Simulation summary

Q: What does DFT-r2SCAN give for MgInAl2 (P4mm, #99)?
A: The volume is 19.6 Å³ per atom.

Q: What does DFT-r2SCAN give for Na5Bi(P2O7)2 (P-1)?
A: The volume is 12.6 Å³ per atom.
Experiment gives it a volume of 12.68 Å³/atom (diffraction).